When RaSrN4 (space group C2) is calculated with r2SCAN, the mean atomic volume is 17.9 A^3/atom. When the Mg-Co-Zn compound MgCo<sub>6</sub>Zn<sub>6</sub> (space group Immm, no. 71) is calculated with r2SCAN, the mean atomic volume is 13.2 A^3/atom. When CaYSi<sub>2</sub> (calcium yttrium silicide) (space group Cmcm, no. 63) is calculated with r2SCAN, the mean atomic volume is 23.1 A^3/atom. We ran r2SCAN on Rb2CeTe3O12 (space group R-3m) and found that its mean atomic volume is 16.2 A^3/atom. We ran r2SCAN on Ti2VNi12Al (space group P-6m2) and found that its mean atomic volume is 11.1 A^3/atom. We ran r2SCAN+rVV10 on MnS2 (space group Pmn21) and found that its mean atomic volume is 18.3 A^3/atom. In the lab, MnS2 (Pa-3) shows a volume of 18.76 Å³/atom (diffraction). When YCuSn2 (space group P4/nmm) is calculated with r2SCAN, the mean atomic volume is 22.4 A^3/atom. When CsBaPaO<sub>4</sub> (cesium barium protactinium oxide) (space group I4mm, no. 107) is calculated with r2SCAN, the mean atomic volume is 19.9 A^3/atom. We ran r2SCAN on K<sub>6</sub>IrF<sub>12</sub> (potassium iridium fluoride) (space group R-3, no. 148) and found that its mean atomic volume is 20.9 A^3/atom. We ran r2SCAN+rVV10 on C<sub>26</sub>H<sub>29</sub>HgNO<sub>3</sub> (space group P1, no. 1) and found that its mean atomic volume is 8.9 A^3/atom. We ran r2SCAN+U+rVV10 on CdMn2Cl6 (space group C2/m) and found that its mean atomic volume is 23.5 A^3/atom. We ran r2SCAN on CsLiRhF6 (space group P312) and found that its mean atomic volume is 17.5 A^3/atom. When the Zr-Cu-Al compound ZrCu<sub>6</sub>Al<sub>6</sub> (space group Immm, no. 71) is calculated with r2SCAN, the mean atomic volume is 13.8 A^3/atom. We ran r2SCAN on the Ti-Fe-Zn compound Ti<sub>6</sub>FeZn<sub>5</sub> (space group Immm, no. 71) and found that its mean atomic volume is 15.1 A^3/atom. We ran r2SCAN on the Ca-La-Mg compound Ca<sub>2</sub>LaMg<sub>9</sub> (space group R-3m, no. 166) and found that its mean atomic volume is 27.2 A^3/atom. When PdPt<sub>3</sub>B<sub>2</sub> (palladium platinum boride) (space group Pm, no. 6) is calculated with r2SCAN, the mean atomic volume is 13.0 A^3/atom.